| crystal | symmetry | case | functional | result | experimental value |
|---|---|---|---|---|---|
| h-BN | P63/mmc | -1.5% uniaxial strain along [1-100] | rev-vdW-DF2 | lattice constant a 2.484 Å; lattice constant c 6.541 Å; density 2.336 g/cm³; mean distance to the nearest neighbour 1.433 Å; shortest distance from N to its first shell of neighbours 1.433 Å; longest distance from N to its first shell of neighbours 1.445 Å | unstrained BN (hexagonal, P63/mmc): a = 2.5, c = 6.66 Å (298 K); unstrained BN (layered, graphite-like, P63/mmc): density = 2.25 g/cm³ |
| Na1 Os1 S6 Sr2 | Fm3̄m, No. 225 | at 6 GPa | PBEsol | lattice constant a 9.309 Å; density 4.783 g/cm³; mean distance to the nearest neighbour 2.487 Å; shortest distance from Na to its first shell of neighbours 2.382 Å; longest distance from Na to its first shell of neighbours 2.382 Å; change in volume -8.417 % | - |
| Hf1 Ni1 Ru2 Si4 | Pm, No. 6 | - | PBEsol | lattice constant a 5.972 Å; lattice constant b 3.038 Å; lattice constant c 6.229 Å; density 8.111 g/cm³; mean distance to the nearest neighbour 2.352 Å; β of the conventional cell 91.97 ° | - |
| O5 Sn1 W1 | Pm, No. 6 | -1.5% biaxial strain in the (001) plane | PBEsol | lattice constant a 3.737 Å; lattice constant b 3.721 Å; lattice constant c 6.731 Å; density 6.825 g/cm³; mean distance to the nearest neighbour 1.891 Å; shortest distance from Sn to its first shell of neighbours 1.953 Å | - |
| gamma-TeO₂ | - | +0.75% biaxial strain in the (001) plane | PBE | lattice constant a 4.510 Å; lattice constant b 5.149 Å; lattice constant c 8.790 Å; density 5.193 g/cm³; mean distance to the nearest neighbour 1.899 Å; shortest distance from O to its first shell of neighbours 1.881 Å | TeO2 (P212121): a = 4.351, b = 4.898, c = 8.576 Å (diffraction, on the paper's own axes); unstrained TeO2 (paratellurite, P41212): density = 6 g/cm³ (293 K) |
| Al2 Cu1 Ru1 | P4/mmm, No. 123 | - | PBEsol | lattice constant a 3.040 Å; lattice constant c 5.657 Å; density 6.943 g/cm³; mean distance to the nearest neighbour 2.562 Å | - |
| Ge2 Sc2 Te5 | P3̄m1, No. 164 | +1% biaxial strain in the (0001) plane | rev-vdW-DF2 | lattice constant a 4.213 Å; lattice constant c 16.94 Å; density 5.569 g/cm³; mean distance to the nearest neighbour 2.926 Å; shortest distance from Ge to its first shell of neighbours 2.972 Å; longest distance from Ge to its first shell of neighbours 3.004 Å | - |
| ordered W₀.₅Mo₀.₅Se₂ | - | sheet | PBE | lattice constant a 3.322 Å; lattice constant b 5.755 Å; mean distance to the nearest neighbour 2.545 Å; height between the outermost atoms 3.351 Å | - |
| ordered Sn₀.₂₅Ge₀.₂₅Si₀.₅O₂ | C2, No. 5 | +2% biaxial strain in the (010) plane | r2SCAN | lattice constant a 7.257 Å; lattice constant b 7.044 Å; lattice constant c 7.327 Å; density 3.330 g/cm³; mean distance to the nearest neighbour 1.660 Å; shortest distance from Si to its first shell of neighbours 1.622 Å | - |
| F2 P2 Pt1 W1 | P3m1, No. 156 | at 1.5 GPa | rev-vdW-DF2 | lattice constant a 3.204 Å; lattice constant c 10.73 Å; density 8.329 g/cm³; mean distance to the nearest neighbour 2.327 Å; mean distance from the W site to its 6 nearest neighbours 2.355 Å | - |
| normal spinel Mg₂SnO₄ | Fd3̄m, No. 227 | at 2.5 GPa | PBEsol | lattice constant a 8.535 Å; density 4.943 g/cm³; mean distance to the nearest neighbour 1.997 Å; shortest distance from O to its first shell of neighbours 1.969 Å; longest distance from O to its first shell of neighbours 2.066 Å; change in volume -1.582 % | Mg2SnO4 (spinel, Fd-3m) at ambient pressure: a = 8.597 Å, density = 4.864 g/cm³ (X-ray density) |
| Bi1 Co2 Na1 O4 | P4/nmm, No. 129 | - | PBE+U | lattice constant a 7.488 Å; lattice constant c 4.272 Å | - |
| Cs1 N6 Nb2 | Fd3̄m, No. 227 | at 7.5 GPa | PBE | lattice constant a 10.32 Å; density 4.872 g/cm³; mean distance to the nearest neighbour 2.122 Å; mean distance from the Nb site to its 6 nearest neighbours 2.010 Å | - |
| D019 Mg₀.₂₅Cd₀.₇₅ | - | - | PBE | lattice constant a 6.286 Å; lattice constant c 5.128 Å; density 6.843 g/cm³; mean distance to the nearest neighbour 3.134 Å | a = 6.234, c = 5.045 Å (D0_19) |
| H4 K2 Mg1 | I4/mmm, No. 139 | - | PBEsol | lattice constant a 3.992 Å; lattice constant c 13.42 Å; density 1.655 g/cm³; mean distance to the nearest neighbour 2.220 Å; shortest distance from H to its first shell of neighbours 1.996 Å; longest distance from H to its first shell of neighbours 1.999 Å | a = 4.036, c = 13.592 Å (diffraction) |
| Co1 Cu1 Ni1 | Imm2, No. 44 | - | PBEsol | lattice constant a 2.462 Å; lattice constant b 3.517 Å; lattice constant c 7.411 Å; density 9.373 g/cm³; mean distance to the nearest neighbour 2.450 Å | - |
| CdHgZnS3 | P3m1 | -1.2% biaxial strain in the (0001) plane | PBEsol | lattice constant a 3.967 Å; lattice constant c 10.02 Å; density 5.767 g/cm³; mean distance to the nearest neighbour 2.415 Å; shortest distance from Cd to its first shell of neighbours 2.493 Å; longest distance from Cd to its first shell of neighbours 2.515 Å | - |
| V₂AlC MAX phase | P6₃/mmc, No. 194 | at 3 GPa | PBE | lattice constant a 2.896 Å; lattice constant c 13.08 Å; density 4.925 g/cm³; mean distance to the nearest neighbour 2.192 Å; mean distance from the V site to its 3 nearest neighbours 2.017 Å | V2AlC (211 MAX phase, P63/mmc) at ambient pressure: density = 4.8 g/cm³; V2AlC (MAX phase, P63/mmc) at ambient pressure: a = 2.91, c = 13.1 Å (single crystal) |
| Ge3 Si1 Sn2 | Cm, No. 8 | - | r2SCAN | lattice constant a 15.64 Å; lattice constant b 4.170 Å; lattice constant c 9.972 Å; density 5.136 g/cm³; mean distance to the nearest neighbour 2.503 Å; β of the conventional cell 106.0 ° | - |
| Zr2TiPdSi4 | Pm | - | r2SCAN | lattice constant a 5.036 Å; lattice constant b 3.704 Å; lattice constant c 7.209 Å; density 5.546 g/cm³; mean distance to the nearest neighbour 2.508 Å; β of the conventional cell 90.27 ° | - |
| CsTlTiF6 | P3m1 | - | PBEsol | lattice constant a 6.021 Å; lattice constant c 5.090 Å; density 5.187 g/cm³; mean distance to the nearest neighbour 2.113 Å | - |
| Mo1 N3 Zr2 | P3̄m1, No. 164 | - | PBEsol | lattice constant a 3.181 Å; lattice constant c 7.608 Å; density 7.982 g/cm³; mean distance to the nearest neighbour 2.218 Å; shortest distance from Mo to its first shell of neighbours 2.189 Å; longest distance from Mo to its first shell of neighbours 2.189 Å | - |
| B3 Ca3 Li1 Mg1 N6 | R3̄m, No. 166 | +1.2% biaxial strain in the (0001) plane | r2SCAN | lattice constant a 10.14 Å; lattice constant c 5.748 Å; density 2.608 g/cm³; mean distance to the nearest neighbour 1.726 Å; shortest distance from N to its first shell of neighbours 1.331 Å; longest distance from N to its first shell of neighbours 1.331 Å | - |
| L10 PdZn | - | -0.8% uniaxial strain along [001] | PBEsol | lattice constant a 2.861 Å; lattice constant c 3.345 Å; density 10.42 g/cm³; mean distance to the nearest neighbour 2.625 Å; shortest distance from Pd to its first shell of neighbours 2.625 Å; longest distance from Pd to its first shell of neighbours 2.861 Å | unstrained PdZn (P4/mmm): a = 2.899, c = 3.346 Å (diffraction) |